We ran SevenNet-l3i5 (machine-learned potential) on orthorhombic SiGe in No. 44 and found that its Debye temperature from elastic constants is 377.6 K.
In the lab, Ge (phase not stated) shows a Debye temperature of 366 K (1 to 4 K, calorimetric). When tetragonal Ge in No. 96 is calculated with PW91, the Debye temperature from elastic constants is 320.8 K.
We ran GFN1-xTB (tight binding) on monoclinic Al2GaP2As in No. 8 and found that its Debye temperature from elastic constants is 388.8 K.
When tetragonal Y2Sc5AlN8 in No. 123 is calculated with r2SCAN, the Debye temperature from elastic constants is 806.4 K.
We ran MACE-MPA-0 (machine-learned potential) on orthorhombic Ga3Al3NAs5 in No. 25 and found that its Debye temperature from elastic constants is 315.5 K.
We ran rVV10 on cubic ZrTe2 in No. 205 and found that its Debye temperature from elastic constants is 202.4 K.
We ran PBEsol on theta-Ga2Cu and found that its Debye temperature from elastic constants is 279.6 K.
Experimentally, NbN (Fm-3m) has a Debye temperature of 363 K (calorimetric, heat capacity), a C11 of 608 GPa (295 K, neutron scattering), a C12 of 134 GPa (295 K, neutron scattering) and a C44 of 117 GPa (295 K, neutron scattering). When cubic NbN in No. 225 is calculated with PBEsol, the Debye temperature from elastic constants is 625.3 K, the C11 is 517.1 GPa, the C12 is 331.1 GPa, the C13 is 158.8 GPa, the C33 is 692.5 GPa and the C44 is 87.94 GPa.
We ran PBEsol on tetragonal Cs2AgYCl6 in No. 123 and found that its Debye temperature from elastic constants is 179.9 K.
We ran PBEsol on tetragonal HfZrCN in No. 123 and found that its Debye temperature from elastic constants is 627.2 K.
When unstrained MgCO3 (R-3c) is measured, the Debye temperature is 746.8 K (single crystal, 298 K, from elastic constants, Hill average from single-crystal elastic constants, ultrasonic pulse). When rhombohedral MgCO3 in No. 167 (keeping the MgSiO3 lattice) is calculated with PBEsol, the Debye temperature from elastic constants is 816.2 K.
When tetragonal Ge9Si in No. 119 is calculated with PBEsol, the Debye temperature from elastic constants is 350.0 K.
When cubic LaGaSe3 in No. 221 is calculated with PET-OMAD-S (machine-learned potential), the Debye temperature from elastic constants is 237.2 K.
We ran PBEsol on neighborite (NaMgF3) and found that its Debye temperature from elastic constants is 552.0 K.
As measured, Co (Fm-3m) has a Debye temperature of 410 K (cubic). We ran r2SCAN on cubic Co in No. 225 and found that its Debye temperature from elastic constants is 520.5 K.
We ran GFN1-xTB (tight binding) on monoclinic In2Ga3AlP6 in No. 8 and found that its Debye temperature from elastic constants is 348.1 K.